DFT results

Task: estimate the PBEsol result for CuFeLi2O4 (space group I-4m2, #119) (-1.5% strain along [001], no Poisson relaxation).
Answer: mean distance to the nearest neighbour 1.934 Å, shortest distance from Fe to its first shell of neighbours 1.836 Å and longest distance from Fe to its first shell of neighbours 2.016 Å

Task: estimate the PBE result for VO2 (space group I4/m, #87) (under 10 GPa).
Answer: change in volume -8.327 %

Task: estimate the PBE result for trigonal Te.
Answer: lowest optical phonon at the zone centre (negative if imaginary) 80.80 cm⁻¹

Q: What does r2SCAN give for Pb2Hf3Ca3C2 (space group P-4m2, #115) (at the lattice parameters of Ca3Hf3Sn2C2)?
A: The mean distance to the nearest neighbour is 2.497 Å and the mean distance from the Pb site to its 12 nearest neighbours is 3.318 Å.

Q: What does PBE+D3(BJ) give for HfTiTe4 (space group P-3m1)?
A: The density is 7.594 g/cm³, the mean distance to the nearest neighbour is 2.812 Å, the lattice constant a is 3.793 Å, the lattice constant c is 12.93 Å and the mean distance from the Te site to its 3 nearest neighbours is 2.812 Å.

Task: estimate the r2SCAN+D3(BJ) result for Sn3ZnO4 (space group I4mm, #107) (ε_[001] = +2%, uniaxial) (remark: doubtful: the k-points may have missed a band edge, or a crossing of bands).
Answer: theoretical smallest direct gap 2.351 eV

Q: What does HSEsol give for cubic K3Sb (under 1 GPa) (remark: doubtful: the step to a band edge, which was taken from another method's bands, may not hold here)?
A: The theoretical band gap is 1.75 eV.
Experiment gives K3Sb (cubic, Fm-3m) a band gap of 1.4 eV (p-type photocathode).

Task: estimate the rigid-ion Morse (force field) result for ordered Ge0.5Si0.5O2 (space group Cmmm, #65) ([010]–[100] shear strain: +1.5%).
Answer: energy relative to the unstrained cell 0.916 meV/atom and shear stress 2.181 GPa

Q: What does PBEsol give for zinc-blende GaN (space group F-43m)?
A: The mean electronic relative permittivity is 5.943.
Experimentally, it has an electronic permittivity of 5.35 (zinc blende, single crystal, 300 K).

Task: estimate the AM05 result for Al4PAs3 (space group Pmm2) (remark: doubtful).
Answer: hole mass (harmonic mean over directions) 0.281 m_e

Q: What does HSE06 give for BiNa3O4 (space group I-42m, #121)?
A: The theoretical smallest direct gap is 3.028 eV.
Experiment gives BiNa3O4 (monoclinic, P2/c) a band gap of 2.61 eV (powder).

Task: estimate the PBEsol result for CuLiO (space group Cmcm, #63).
Answer: formation energy -1.10 eV per atom
Measurements on CuLiO (I4/mmm) find a formation enthalpy of -391.1 kJ/mol (powder, 298 K, HCl solution calorimetry at room temperature).

Q: What does r2SCAN give for NbTaO5 (space group Pm, #6)?
A: The theoretical band gap is 2.09 eV.

Task: estimate the PBE result for RuNdO3 (space group Pm-3m, #221).
Answer: density 7.857 g/cm³, mean distance to the nearest neighbour 2.143 Å, lattice constant a 3.958 Å and mean distance from the Ru site to its 6 nearest neighbours 1.979 Å

Task: estimate the PET-OMat-S+D3(BJ) (machine-learned potential) result for ZnLu2S4 (space group Fd-3m, #227).
Answer: volume 22.0 Å³ per atom

Q: What does PBE give for Bi2Ag3SbS6 (space group P-3m1, #164)?
A: The formation energy is -0.20 eV per atom.

Q: What does PBEsol give for Mo3W4 (space group Fmm2, #42)?
A: The longest distance from W to its first shell of neighbours is 2.737 Å.

Task: estimate the RPBE+D3 result for Al2GaSb3 (space group P3m1, #156).
Answer: theoretical band gap 0.48 eV

Task: estimate the PBE result for PtZrGe (space group F-43m, #216).
Answer: hole mass (harmonic mean over directions) 0.374 m_e, shear modulus (Hill average) 59.84 GPa, Young's modulus (Hill average) 157.8 GPa, elastic constant C11 203.5 GPa and elastic constant C12 115.4 GPa

Task: estimate the GFN1-xTB (tight binding) result for Ga2InAs3 (space group I-4m2, #119) (+1.6% (001) biaxial strain, out-of-plane dimension fixed).
Answer: lowest optical phonon at the zone centre (negative if imaginary) 40.91 cm⁻¹

Task: estimate the PBEsol result for Sn2BiAu (space group P-3m1, #164).
Answer: volume 27.0 Å³ per atom

Task: estimate the PBEsol result for Cu2Ru (space group Fm-3m, #225).
Answer: lattice constant a 5.651 Å, density 8.398 g/cm³ and mean distance to the nearest neighbour 2.447 Å

Task: estimate the PBEsol result for wurtzite ZnTe.
Answer: volume 27.8 Å³ per atom
Experimentally, it has a volume of 27.59 Å³/atom (diffraction).

Task: estimate the WC result for hexagonal La2O3 (-0.75% isotropic strain within the (10-10) plane) (remark: doubtful).
Answer: hole mass (harmonic mean over directions) 1.441 m_e